Simulation summary

| crystal | symmetry | system | method | remark | result | experiment |
|---|---|---|---|---|---|---|
| Cu5 Ni4 Pt1 | P4/mmm | - | DFT-PBEsol | - | volume 11.4 Å³/atom | - |
| Co1 Ni1 Ru2 | P-6m2 | - | MACE-MPA-0 (machine-learned potential) | - | volume 12.5 Å³/atom | - |
| CuAu-ordered AlGaN2 | P-4m2 | - | DFT (LDA) | without LO-TO splitting | highest zone-center phonon 704 cm-1 | - |
| Ge1 Si1 Sn2 | R3m | - | PET-OMAD-S (machine-learned potential) | - | formation energy 0.16 eV/atom | - |
| Al1 Mg2 Mn3 S8 | R-3m | - | revPBE | doubtful: the run may have ended in a false, metastable or unconverged electronic or spin state | density of states within about 0.4 eV of the Fermi level 0.539 states/eV per atom; spin polarisation near the Fermi level -70.95 %; largest spin moment on one atom 2.032 μB | - |
| In2PSb | P-4m2 | - | DFT-PBE | - | bulk modulus 46 GPa | - |
| N2 Zr3 | R-3c | -0.5% biaxial strain in the (10-10) plane | DFT-PBEsol | - | density of states within about 0.2 eV of the Fermi level 0.408 states/eV per atom; energy relative to the unstrained cell 1.033 meV/atom; mean in-plane stress, positive in tension -2.134 GPa | - |
| Se2 W1 | - | 2D sheet | rev-vdW-DF2 | - | electron affinity 3.60 eV | - |
| 3R-MoS2 | - | -0.5% biaxial strain in the (0001) plane | DFT-PBEsol | - | hole mass (harmonic mean over directions) 0.674 m_e | unstrained MoS2 (2H, P63/mmc): hole mass = 0.8 m_e (in the basal plane, 20 K, ARPES) |
| Al2 As3 Ga1 In3 P3 | Cm | -2% uniaxial strain along [001] | DFT-PBEsol | - | volume 23.9 Å³/atom | - |
| Mo5 N8 W3 | P-6m2 | +1.5% uniaxial strain along [0001] | DFT-r2SCAN | - | density of states within about 0.4 eV of the Fermi level 0.368 states/eV per atom; energy relative to the unstrained cell 4.546 meV/atom; uniaxial stress, positive in tension 9.669 GPa | - |
| Au3 Ga3 Hf2 | Amm2 | -2.4% uniaxial strain along [001] | MACE-MPA-0 (machine-learned potential) | - | volume 17.5 Å³/atom | - |
| Ba2 O1 Pb1 Sr1 | P4/mmm | - | PET-MAD-S 1.6 (machine-learned potential) | without LO-TO splitting | highest zone-center phonon 212 cm-1 | - |
| Al1 As2 Ga1 | P-4m2 | -3% biaxial strain in the (001) plane | PBE+SOC | - | calculated smallest direct gap 1.188 eV | - |
| Hf3 N2 O3 | Cmcm | -1.5% uniaxial strain along [100] | PET-MAD-S 1.6 (machine-learned potential) | - | energy relative to the unstrained cell 2.287 meV/atom; uniaxial stress, positive in tension -3.383 GPa | - |
| Pb3 Se1 Te4 Zn2 | C2/m | - | mBJ | - | electron effective mass 0.28 m_e | - |
| zinc-blende InP | F-43m | - | MACE-MPA-0 (machine-learned potential) | - | shear modulus (Hill average) 28.54 GPa; Young's modulus (Hill average) 75.22 GPa; elastic constant C11 92.91 GPa; elastic constant C12 56.73 GPa; elastic constant C44 38.75 GPa; Poisson's ratio (Hill average) 0.318 | shear modulus = 34 GPa, Young's modulus = 86 GPa, C11 = 101.1 GPa (zincblende, 300 K), C12 = 57.6 GPa (single crystal, 298 K), C44 = 46 GPa (cubic ZnS structure), Poisson's ratio = 0.292 (isotropic average of measured elastic constants) |
| HgZnSTe | P3m1 | +0.75% biaxial strain in the (0001) plane | DFT-r2SCAN | - | lattice constant a 4.295 Å; lattice constant c 13.81 Å; density 6.409 g/cm³; mean distance to the nearest neighbour 2.538 Å; shortest distance from Hg to its first shell of neighbours 2.560 Å; longest distance from Hg to its first shell of neighbours 2.825 Å | - |
| Mo1 Ti1 | Cmmm | - | DFT-PBE | - | density of states within about 0.2 eV of the Fermi level 1.211 states/eV per atom; mean Fermi velocity 4.400 10⁵ m/s | - |
| Al4 As4 Ga1 Sb1 | R3m | - | CHGNet 0.3.0 (machine-learned potential) | - | volume 24.7 Å³/atom | - |
| layered perovskite Sr2MoO4 | I4/mmm | +1.5% biaxial strain in the (001) plane | DFT-PBEsol | - | volume 14.1 Å³/atom | - |
| Ga1 P1 | R-3m | +1.5% biaxial strain in the (0001) plane | GW (G0W0@PBE) | - | calculated smallest direct gap 1.708 eV | unstrained Ga1 P1 (F-43m): smallest direct gap = 2.76 eV (E0 transition) |
| Al1 La6 Mg1 | P4/mmm | +1% uniaxial strain along [001] | DFT-PBEsol | - | mean transverse strain -0.307 % | - |
| Al1 O3 Y1 | R-3 | - | GW (G0W0@PBE) | - | calculated smallest direct gap 6.893 eV | - |
| CoNiSi4 | R-3m | +1% biaxial strain in the (10-10) plane | PET-MAD-S 1.6 (machine-learned potential) | - | volume 12.8 Å³/atom | - |
| S10 Sn4 Zr1 | P-3m1 | +1.6% biaxial strain in the (0001) plane, other dimensions held | vdW-DF | - | calculated band gap 1.02 eV | - |
| MgZnO2 | C2/m | +2% uniaxial strain along [001], other dimensions held | DFT-PBEsol | - | mean distance to the nearest neighbour 2.123 Å; shortest distance from Zn to its first shell of neighbours 2.140 Å; longest distance from Zn to its first shell of neighbours 2.160 Å | - |
| alpha-PtO2 | P-3m1 | - | rev-vdW-DF2 | - | volume 11.7 Å³/atom | - |
| InGaPAs | Pmm2 | +2.4% uniaxial strain along [010], other dimensions held | DFT-PBE | - | lowest optical phonon at the zone centre (negative if imaginary) 68.38 cm⁻¹ | - |
| In1 Te1 | P-6m2 | - | DFT (LDA) | - | volume 34.3 Å³/atom | In1 Te1 (Fm-3m): volume = 29.22 Å³/atom (diffraction) |
| In2 N1 Sb1 | R3m | - | PBE+D3 | - | density of states within about 0.2 eV of the Fermi level 0.358 states/eV per atom; mean Fermi velocity 4.800 10⁵ m/s | - |
| Li3 O4 Ta1 | I4/mmm | - | DFT-PBEsol | - | lattice constant a 4.086 Å; lattice constant c 8.484 Å; density 6.231 g/cm³; mean distance to the nearest neighbour 2.000 Å | - |